At the PET-MAD-S 1.6+D3(BJ) (machine-learned potential) level, Si2CGe (I-42d) (biaxially strained by +1% in the (001) plane) (remark: without LO-TO splitting) shows a highest zone-center phonon frequency of 674 cm⁻¹.
According to GGA-PBE, Ni3HgO4 (Pm-3n) has a density of 8.615 g/cm³, a mean distance to the nearest neighbour of 2.013 Å, a lattice constant a of 5.538 Å and a mean distance from the Hg site to its 8 nearest neighbours of 2.398 Å.
According to r²SCAN, body-centered cubic Pd (remark: doubtful: it includes the strain energy of another functional's geometry) has an energy relative to the hcp structure of 8.27 meV/atom.
According to r²SCAN, KScZr2O6 (Amm2) has a volume of 14.1 Å³ per atom.
At the PBE+D3(BJ) level, SnMoS4 (P-6m2) (uniaxially strained by +1.5% along [0001]) shows a lattice constant a of 3.365 Å, a lattice constant c of 12.06 Å, a density of 4.814 g/cm³, a mean distance to the nearest neighbour of 2.501 Å, a shortest distance from Mo to its first shell of neighbours of 2.456 Å and a longest distance from Mo to its first shell of neighbours of 2.456 Å.
At the DFT-LDA level, VMn3O8 (R-3m) shows a net magnetic moment of 0.79 μB per atom.
According to SevenNet-0+D3(BJ) (machine-learned potential), ordered Mg0.25Zn0.75O (P3m1) has a volume of 12.1 Å³ per atom.
At the AM05 level, β1-Ni3Si (biaxially strained by +1% in the (001) plane) shows a mean Fermi velocity of 1.668 10⁵ m/s, an energy relative to the unstrained cell of 2.205 meV/atom and a mean in-plane stress, positive in tension of 3.491 GPa.
At the revPBE+D3(BJ) level, ordered In0.5Al0.5P0.5Sb0.5 (Pmm2) (biaxially strained by +1% in the (001) plane) shows a volume of 26.8 Å³ per atom.
At the GGA-PBE level, LiHgCl3 (Pm-3m) shows a volume of 29.7 Å³ per atom.
According to MACE-MPA-0 (machine-learned potential), Cd2ZnO3 (Immm) has a formation energy of -1.21 eV per atom.
At the r²SCAN level, cubic PbZrO3 shows a mean electron effective mass of 0.29 electron masses.
According to CHGNet 0.3.0 (machine-learned potential), ordered In0.5Al0.5N (R3m) (at a pressure of 1 GPa) has a volume of 13.2 Å³ per atom.
At the PET-OMAD-S+D3(BJ) (machine-learned potential) level, PbHgSeTe (P63mc) (biaxially strained by +1.6% in the (0001) plane) shows a volume of 32.9 Å³ per atom.
At the GGA-PBE level, Bi2MnAlO6 (P4/mmm) (remark: doubtful) shows a density of states at the Fermi level of 0.221 states/eV per atom and a largest spin moment on one atom of 2.751 μB.
In the lab, Sn (white, I41/amd) shows a density of 7.304 g/cm³ (293.15 K). According to GGA-PBE, Sn (R-3) has a density of 6.130 g/cm³, a mean distance to the nearest neighbour of 2.904 Å, a lattice constant a of 11.51 Å, a lattice constant c of 6.728 Å and a shortest distance from Sn to another atom of 2.904 Å.
Measurements on CuGaO2 (R-3m) find a volume of 11.32 Å³/atom (diffraction). According to GGA-PBEsol, 2H-CuGaO2 (P63/mmc) has a volume of 10.9 Å³ per atom.
At the rev-vdW-DF2 level, MgPbO2 (P4mm) shows a volume of 18.0 Å³ per atom.
According to PET-OMat-S (machine-learned potential), Al3GaN4 (Pm-3m) (at 12 GPa) (remark: without LO-TO splitting) has a highest zone-center phonon frequency of 707 cm⁻¹.
According to optB88-vdW, Mg2LaNi9 (R-3m) (+1% biaxial strain parallel to (0001), zero out-of-plane strain) (remark: doubtful) has a spin polarisation near the Fermi level of -18.93 %.
According to GGA-PBEsol, PdCu7In4 (P-3m1) (uniaxially strained by -0.5% along [11-20]) has a density of states within about 0.4 eV of the Fermi level of 0.232 states/eV per atom, an energy relative to the unstrained cell of 0.025 meV/atom and a uniaxial stress, positive in tension of -0.119 GPa.
According to GGA-PBEsol, RuIr3O8 (R-3) has a formation energy of -0.90 eV per atom.
At the DFT-LDA level, a sheet of MoSeTe (remark: without LO-TO splitting) shows a highest zone-center phonon frequency of 331 cm⁻¹.
According to HSE06@PBE, Li2GeMoO6 (R-3) has a calculated band gap of 4.02 eV.
At the GGA-PBEsol level, LuAlO3 (P63/mmc) (biaxially strained by -0.5% in the (10-10) plane) shows a volume of 11.2 Å³ per atom.
According to Stillinger-Weber (force field), ordered Cd0.4Zn0.6Se0.6Te0.4 (R3m) has a bulk modulus of 60 GPa.
According to GGA-PBEsol, ordered Cs0.6Na0.4Br (I4/mmm) (remark: without LO-TO splitting) has a highest zone-center phonon frequency of 158 cm⁻¹.
At the SevenNet-0 (machine-learned potential) level, MgZn5S6 (R3) shows an elastic constant C44 of 24.80 GPa.
According to mBJ, GaAlBN3 (P3m1) (at a pressure of 2.5 GPa) has a hole mass (harmonic mean over directions) of 0.665 m_e.
According to r²SCAN, Ba2FeAs2O8 (C2/m) has a net magnetic moment of 0.00 μB per atom.
According to PET-MAD-S 1.6 (machine-learned potential), BC2N (Pmm2) has a volume of 5.9 Å³ per atom.
According to GGA-PBEsol, PdNi3SiGe3 (Pm) has a volume of 13.5 Å³ per atom.